Simulation summary

As measured, ZrSe2 (P-3m1) has an electron affinity of 5.02 eV ((001) face, photoemission threshold minus known band gap). When the (100) surface of ZrSe2 (space group Pca21) (13.3 Å film) is calculated with PBE, the electron affinity is 3.25 eV.

We ran r²SCAN on a Ga_Ge center in GeSi7 (space group P-43m) (1 in 4) and found that its lattice parameter a is 5.466 Å, its average of the 4 shortest interatomic distances from the doping site is 2.385 Å and its ΔV_atom/V_atom is 0.070 %.

When Al3GaSSeTe2 (space group P3m1) is calculated with r2SCAN+rVV10, the calculated E_gap is 0.96 eV.

When a (10-10)-oriented surface of C2HfZr (space group R-3m) (4.8 Å film) is calculated with PET-OMat-S (machine-learned potential), the γ_surf is 3.61 J/m2.